Calculations on BaLaV2O6 [P4/mmm] with PBE+U yield a lattice constant a of 4.030 Å and a lattice constant c of 7.745 Å.
Calculations on AlScTa2O8 [P2] (pressure: 8 GPa) with GGA-PBEsol yield a lattice constant a of 4.612 Å, a lattice constant b of 5.502 Å, a lattice constant c of 4.935 Å, a density of 7.451 g/cm³, a mean distance to the nearest neighbour of 1.910 Å and a shortest distance from Al to its first shell of neighbours of 1.885 Å.
Experimentally, BiI (C2/m) has a = 14.353, b = 4.423, c = 10.476 Å (beta, monoclinic base-centred, single crystal, 296 K, single-crystal X-ray diffraction, on the paper's own axes). Calculations on β-BiI [C2/m] with r²SCAN+D3(BJ) yield a lattice constant a of 14.84 Å, a lattice constant b of 4.374 Å, a lattice constant c of 10.62 Å, a density of 6.822 g/cm³, a mean distance to the nearest neighbour of 3.081 Å and a β of the conventional cell of 108.4 °.
Calculations on InAl4 [I4/mmm] with GGA-PBE yield a lattice constant a of 2.969 Å, a lattice constant c of 21.22 Å, a density of 3.957 g/cm³ and a mean distance to the nearest neighbour of 2.876 Å.
With GGA-PBEsol, we obtain for Al5Co2MnPtNi [Pm] a lattice constant a of 6.441 Å, a lattice constant b of 2.862 Å, a lattice constant c of 6.573 Å, a density of 7.698 g/cm³, a mean distance to the nearest neighbour of 2.473 Å and a β of the conventional cell of 91.41 °.
With LDA, we obtain for Mn2AgAl [P4/mmm] (spin-restricted) a lattice constant a of 2.537 Å, a lattice constant c of 7.753 Å, a density of 8.141 g/cm³ and a mean distance to the nearest neighbour of 2.537 Å.
With PBE+D3(BJ), we obtain for BiSbTe3 [R3m] (-0.75% [11-20] uniaxial strain) a lattice constant a of 4.328 Å, a lattice constant c of 30.13 Å, a density of 7.306 g/cm³, a mean distance to the nearest neighbour of 3.060 Å, a shortest distance from Sb to its first shell of neighbours of 3.009 Å and a longest distance from Sb to its first shell of neighbours of 3.160 Å.
Calculations on IrCo [P63/mmc] (biaxial ε∥ = +1.2%, (0001) plane) with GGA-PBE (remark: not the ground state) yield a lattice constant a of 2.700 Å, a lattice constant c of 8.341 Å, a density of 15.84 g/cm³, a mean distance to the nearest neighbour of 2.603 Å, a shortest distance from Ir to its first shell of neighbours of 2.603 Å and a longest distance from Ir to its first shell of neighbours of 2.700 Å.